Calculated properties

According to r2SCAN meta-GGA, MnNiSn4 [P4/mmm] (remark: not the ground state) has a theoretical density of 7.620 g/cm3, an average distance from each atom to its closest neighbor of 2.817 Å, an a of 3.162 Å, a c-axis length of 12.82 Å and an average distance from the Sn site to its 5 nearest neighbors of 2.852 Å.

According to GGA-PBEsol, HfZnGa [P6_3/mmc, hexagonal] has a B0 of 129 GPa.

According to mBEEF, InTiTe2 [P4/mmm, tetragonal] has a magnetic moment per atom of 0.51 μ_B/atom.

According to r2SCAN meta-GGA, Pb2CGe [R3m] (+0.75% uniaxial strain along [0001]) has an a of 4.084 Å, a c-axis length of 21.01 Å, a theoretical density of 8.191 g/cm3, an average distance from each atom to its closest neighbor of 2.430 Å, a distance from germanium to the closest atom in its first coordination shell of 2.666 Å and a longest Ge–X distance (X = first-shell neighbor) of 2.788 Å.

According to DFT-LDA, Co2NiSn [P4/mmm, tetragonal] (on the lattice of Pd2NiSn) (remark: without LO-TO splitting) has a highest Γ-point phonon frequency of 184 1/cm.

At the vdW-DF-cx level, MgZrPdIn [F-43m, cubic] shows a computed Eg of 0.00 eV.

At the r2SCAN meta-GGA level, Nb4WCr3N4 [Amm2, orthorhombic] (-0.5% uniaxial strain along [100]) shows a density of electronic states g(E) within roughly 0.4 eV on either side of the Fermi level of 0.347 states/eV per atom, a strain energy per atom of 0.428 meV atom⁻¹ and a uniaxial stress σ (positive in tension) of -2.401 GPa.

At the GGA-PBEsol level, SrMgAg5 [I-4m2, tetragonal] (-0.5% biaxial strain in the (001) plane) shows a density of electronic states g(E) within roughly 0.2 eV on either side of the Fermi level of 0.398 states/eV per atom, a strain energy per atom of 0.425 meV atom⁻¹ and an average in-plane stress (tensile positive) of -0.691 GPa.

At the rVV10 level, CS2 [Cmce, orthorhombic] (at 4 GPa) shows a mean atomic volume of 19.8 Å^3/atom.

According to GGA-PBEsol, Ru6Co [R-3m] (at 1.5 GPa) has a magnetic moment per atom of 0.15 μ_B/atom.

At the HSE06+D3(BJ) level, C4H10Br2CuN10 [P-1, triclinic] (at 2 GPa) shows a computed Eg of 3.03 eV.

At the DFT-LDA level, MnNi2Al [P4/mmm, tetragonal] (remark: without LO-TO splitting) shows a highest Γ-point phonon frequency of 358 1/cm.

According to BEEF-vdW, TiGeSe [P4/nmm, tetragonal] has a mean atomic volume of 17.5 Å^3/atom.

At the DFT-LDA level, TiTa [Pmmn] shows a density of electronic states g(E) within roughly 0.2 eV on either side of the Fermi level of 1.430 states/eV per atom.

According to SevenNet-0 (machine-learned potential), YFeC2 [Amm2, orthorhombic] (remark: without LO-TO splitting) has a highest Γ-point phonon frequency of 1182 1/cm.

According to TASK, ZnAl4As4S [R3m] (-1.2% biaxial strain in the (0001) plane) has an effective mass of electrons of 0.33 mₑ.

At the r2SCAN+SOC level, NbAu5 [Cmmm, orthorhombic] (+1% biaxial strain in the (001) plane) shows a mean atomic volume of 17.6 Å^3/atom.

At the HSE06 hybrid DFT level, Y3NiIn5 [P-62m] (remark: without LO-TO splitting) shows a highest Γ-point phonon frequency of 173 1/cm.

At the rVV10 level, C2H6Ca [P21/c] shows an effective mass of electrons of 0.81 mₑ.

At the PET-MAD-S 1.6 (machine-learned potential) level, Ti5Rh [C2/m, monoclinic] (+1.12% shear strain between [001] and [010]) shows a strain energy per atom of 0.392 meV atom⁻¹ and a shear stress τ of 0.719 GPa.

According to r2SCAN meta-GGA, BaTa2Se2S4 [Cm, monoclinic] has a mean atomic volume of 28.0 Å^3/atom.

According to HSE06 hybrid DFT, Ca2MoSeO8 [I-4] (+1.8% shear strain between [110] and [001]) has a computed min. direct gap of 5.555 eV, a strain energy per atom of 0.246 meV atom⁻¹ and a shear stress τ of 0.631 GPa.

According to PBEsol+DMFT, Fe2WCSn [P4/mmm, tetragonal] has a largest long-lived d-shell local moment in the paramagnetic state of 1.379 μB, a maximum instantaneous local moment of a d shell of 2.074 μB and a m*/m_band of 3.732.

According to HSE06 hybrid DFT, MgTi3Ru4 [R-3m] (+1% biaxial strain in the (0001) plane) has a density of electronic states g(E) within roughly 0.2 eV on either side of the Fermi level of 0.407 states/eV per atom, a strain energy per atom of 2.695 meV atom⁻¹ and an average in-plane stress (tensile positive) of 3.327 GPa.

According to WC, Fe7Pt [Cmmm] (+2% biaxial strain in the (010) plane) has a magnetic moment per atom of 2.18 μ_B/atom.

According to rev-vdW-DF2, α-N [Pa-3, cubic] (at 2 GPa) (remark: doubtful: the pseudopotential, basis or grid may have caused an error) has a mean atomic volume of 16.4 Å^3/atom.

According to HSE06 hybrid DFT, β-Ga2Se3 [Cc] (+1% uniaxial strain along [010]) has a mean atomic volume of 25.5 Å^3/atom. When unstrained Ga2Se3 (Cc) is measured, the volume is 24.56 Å³/atom (diffraction).

According to HSE06 hybrid DFT, SrPbBi2 [P4/mmm, tetragonal] (on the lattice of SrGaBi2) has a density of electronic states g(E) within roughly 0.2 eV on either side of the Fermi level of 0.565 states/eV per atom and a Fermi velocity averaged over the Fermi surface of 7.269 10⁵ m/s.

At the HSE06 hybrid DFT level, Y3FeMg5 [P-62m] (remark: not the ground state) shows a magnetic moment per atom of 0.38 μ_B/atom.

According to HSE06 hybrid DFT, In2CuMnS4 [Pmm2] has a magnetic moment per atom of 0.55 μ_B/atom.

According to vdW-DF-cx, WMoSi3C5 [R3m, rhombohedral] (-4.5% biaxial strain in the (0001) plane, other dimensions held) has a density of electronic states g(E) within roughly 0.2 eV on either side of the Fermi level of 0.392 states/eV per atom.

At the HSE06+D3 level, Ga7AlSe5S3 [P3m1, trigonal] (at 1 GPa) shows an a of 3.671 Å, a c-axis length of 31.54 Å, a theoretical density of 4.539 g/cm3, an average distance from each atom to its closest neighbor of 2.399 Å, a distance from sulfur to the closest atom in its first coordination shell of 2.349 Å and a longest S–X distance (X = first-shell neighbor) of 2.355 Å.